First-principles data

PET-MAD-S 1.6 (machine-learned potential) gives Cd2NF (I41/amd) an E_f of -0.69 eV atom⁻¹.

PBEsol+SOC predicts that MnNi5 (Cmmm) (under +3.38% shear between [100] and [010]) has a density of states within about 0.2 eV of the Fermi energy of 1.185 states/eV per atom, a max. atomic spin moment ms of 3.187 μB and a maximum on-site orbital magnetic moment (absolute value) of 0.038 μB.

SCAN predicts that RuPdSi2 (Fm-3m) has an E_f of -0.30 eV atom⁻¹.

r²SCAN predicts that CuAgBi (P6_3mc) (lattice fixed to that of CuInBi) has a density of states within about 0.2 eV of the Fermi energy of 0.406 states/eV per atom.

HSE03 predicts that ZrPtPdIn (F-43m) has a volume of 17.9 Å³/atom.

HSEsol predicts that CsAcF4 (P4/mmm) has a theoretical direct band gap of 8.175 eV.

r²SCAN predicts that Ba2Sc2Si2O (I4/mmm) (remark: without LO-TO splitting) has a highest optical phonon frequency at Γ of 348 1/cm.

vdW-DF-cx predicts that Hf3ZrCN3 (Pm-3m) (biaxially strained by +1.6% in the (110) plane) has a density of states within about 0.2 eV of the Fermi energy of 0.287 states/eV per atom.

HSE06 predicts that CaHOBr (P6_3mc) has a theoretical direct band gap of 5.684 eV.

r²SCAN predicts that Cd4Se3Te (Pmm2) has an a-axis lattice constant of 4.417 angstrom, a unit cell dimension b of 8.835 angstrom, a c-axis length of 6.219 angstrom, a density of 5.570 g/cc and a mean NN distance of 2.679 angstrom.

PBEsol gives Mo a density of states within about 0.2 eV of the Fermi energy of 0.617 states/eV per atom, an average vF of 8.032 10⁵ m/s, a direction-averaged Drude plasma frequency of 8.859 eV and a bulk resistivity × MFP, directional mean of 5.838 10⁻¹⁶ Ω m². In experiments on Mo (Im-3m), the plasma energy is 7.2 eV (295 K, Drude fit). In experiments on Mo (Im-3m), the product of resistivity and mean free path is 7.7 10⁻¹⁶ Ω m² (film, 295 K, by Fuchs' model, Fuchs-Sondheimer fit of resistivity against thickness).

PBEsol gives Rb2HgTe (Fm-3m) a volume of 38.1 Å³/atom.

HSE06 predicts that Ta4Pt (I4/m) has a theoretical E_gap of 0.00 eV.

LDA gives WMo3Se4Te4 (P3m1) a volume of 21.5 Å³/atom.

r²SCAN gives Si7C (Pmm2) (+1.2% [010] uniaxial strain) a lowest optical-branch frequency at the BZ center (negative for an imaginary mode) of 141.4 1/cm.

HSE06 gives InGaAl2N4 (R-3m) (-1% [0001] uniaxial strain) a theoretical direct band gap of 3.841 eV.

r²SCAN+rVV10 predicts that Ru2Rh4In5Ga (I4mm) (+2% [110] uniaxial strain) has a density of states within about 0.4 eV of the Fermi energy of 0.379 states/eV per atom, an E(ε) − E(0) of 3.053 meV atom⁻¹ and a uniaxial stress (tension positive) of 3.080 GPa.

r²SCAN gives HfTi2O (Cmmm) a theoretical E_gap of 0.00 eV.

r²SCAN gives LiTaIrAl (F-43m) (under 8 GPa pressure) an a-axis lattice constant of 6.050 angstrom, a density of 12.21 g/cc, a mean NN distance of 2.620 angstrom, a d_min(Li–first shell) of 2.620 angstrom, a first-shell Li bond distance (max.) of 2.620 angstrom and a dilatation ΔV/V of -3.783 %.

LDA predicts that Cd3ZnSe4 (I-42m) has a lowest optical-branch frequency at the BZ center (negative for an imaginary mode) of 45.54 1/cm.

r²SCAN gives KAlSeTe (I2_12_12_1) a lowest optical-branch frequency at the BZ center (negative for an imaginary mode) of 43.59 1/cm, an ε∞ (isotropic average) of 4.625 and a static refractive index n(0) averaged over directions of 2.151.

PET-MAD-S 1.6 (machine-learned potential) gives B3N2P (C222) (under 6 GPa pressure) a volume of 7.7 Å³/atom.

r²SCAN predicts that AgLaTe2 (R-3m) has an average electron effective mass of 0.62 mₑ.

LDA gives CsRbTe2 (Pmc2_1) (biaxially strained by +2% in the (001) plane) a volume of 39.0 Å³/atom.